Calculated properties

[GGA-PBEsol] Pd₄AuIn (#12), at 12 GPa: calculated VBM–CBM gap = 0.00 eV
[GGA-PBEsol] chalcopyrite CuAlS₂, at 8 GPa: calculated VBM–CBM gap = 1.83 eV [observed: CuAlS2 (I-42d) at ambient pressure: band gap = 3.49 eV (300 K, optical)]
[HSE06] Ag₂HgSnS₂Se₂ (#42), +1.2% (001) biaxial strain: V/N = 26.8 Å^3/atom
[GGA-PBEsol] Sr3TiAl2O9 (P-3m1), +1% biaxial strain in the (0001) plane (remark: without LO-TO splitting): highest optical phonon frequency at Γ = 735 1/cm
[r²SCAN] CSi₃ (#187) (remark: without LO-TO splitting): highest optical phonon frequency at Γ = 756 1/cm
[LDA] TiFe2Pb (Fm-3m): bulk elastic modulus = 207 GPa
[HSE06] TiCu₄Al (#65) (remark: without LO-TO splitting): highest optical phonon frequency at Γ = 306 1/cm
[PET-OMat-S (machine-learned potential)] LaCuGa₂Al (#119): ΔEf = -0.53 eV atom⁻¹
[GGA-PBEsol] MgSc3Co2 (P4/mmm): stiffness matrix element C44 = 48.62 GPa, maximum local spin moment = 0.584 Bohr magnetons, Poisson's ratio (Voigt–Reuss–Hill average) = 0.273, longitudinal acoustic velocity (polycrystalline average) = 5.400 km/s, isotropic aggregate VS = 3.019 km/s, θD from the mean sound velocity = 385.8 K
[LDA (VWN)] ZrRu₃Si₂ (#191): electronic density of states near the Fermi level (within about 0.2 eV) = 0.734 states/eV per atom
[r²SCAN] TiCuGe (#129): ΔEf = -0.48 eV atom⁻¹
[rVV10] Ga₄SeTe₅ (#166), using the Sb₄SeTe₅ cell parameters: electronic density of states near the Fermi level (within about 0.2 eV) = 0.688 states/eV per atom